Computed values

When Cs₂KCrCl₆ in Fm3̄m is calculated with r²SCAN+U, the atomic volume is 30 Å^3/atom.
When tetragonal YPO₄ is calculated with HSE06 hybrid DFT, the calculated lowest direct bandgap is 8.04 eV. When it is measured, the band gap is 8.1 eV.
When tetragonal MnFeAs is calculated with r²SCAN+rVV10, the total magnetic moment per atom is 0.0 μ_B/atom.
We ran r²SCAN+rVV10 on NaTl2BiF6 in C2/c and found that its mass per unit volume is 7.34 g/cc and its crystal binding energy relative to isolated atoms is 3.78 eV atom⁻¹.
When KSnP in P6̄m2 is calculated with HSE06 hybrid DFT, the calculated bandgap energy is 1.3 eV.
We ran GGA-PBE on Ag₂BaS₂ in P3̄m1 and found that its atomic volume is 24 Å^3/atom. Experimentally, it has a volume of 23.97 Å³/atom (diffraction).
When Sr₃FeN₃ in P6₃/m is calculated with r2SCAN meta-GGA, the G is 36 GPa and the elastic modulus (E) is 90 GPa.
We ran r²SCAN+U on Cd2VO4 in P42/ncm and found that its calculated bandgap energy is 0.5 eV.